First-principles data

r2SCAN run on ZrPtP2Cl2 [P2/m] finished: atomic volume = 20.8 Å^3/atom
SevenNet-l3i5 (machine-learned potential) run on La2VCrO6 [P4/mmm] finished: atomic volume = 12.3 Å^3/atom
PBE run on Er3Co6Al2 [Im-3m] finished: lattice constant a = 8.834 Å
PBE run on SrAsFeReO6 [R3], constrained to the SrAsFeMnO6 lattice finished: largest local magnetic moment (spin contribution) = 3.496 Bohr magnetons
revPBE run on GeSc2SeTe3, freestanding sheet (remark: doubtful) finished: work function φ = 5.58 eV
PET-OMAD-S (machine-learned potential) run on rock-salt lutetium monosulfide finished: atomic volume = 18.8 Å^3/atom; vs experiment: volume = 19.12 Å³/atom (diffraction)
PBEsol run on CaZnO2 [P-6m2] finished: atomic volume = 13.8 Å^3/atom
HSE06@PBE run on InGaAlSb3 [Imm2] finished: theoretical band gap = 0.88 eV